DFT results

Pb3ZnSe2Te2 (R-3m) by HSE => V/N 28.9 A^3/atom
Ti4Al (I4/m, #87) by r²SCAN-L => V/N 16.7 A^3/atom
Ir4Pt2NiRhAl4 (I4mm, #107) by HSE => calculated band gap 0.00 eV
ZrFe4Pd (F-43m, #216) by HISS => electronic density of states near the Fermi level (within about 0.2 eV) 0.358 states/eV per atom, spin polarisation near the Fermi level -27.46 %, maximum local spin moment 3.066 μ_B
CdTiTeO6 (P312, #149), keeping the MgTiTeO6 lattice by DD-r²SCANH => calculated band gap 4.60 eV
AgF (P6_3/mmc, #194), biaxial ε_∥ = -2.4%, (0001) plane by PET-OMat-S (machine-learned potential) => V/N 14.8 A^3/atom [observed: unstrained AgF (Fm-3m): volume 14.89 Å³/atom (diffraction)]
TiNb2Sn (P4_2/mmc, #131) by GGA-PBEsol => V/N 17.9 A^3/atom
WIr2Rh (Cmcm, #63) by PET-OMat-S (machine-learned potential) => incompressibility 328 GPa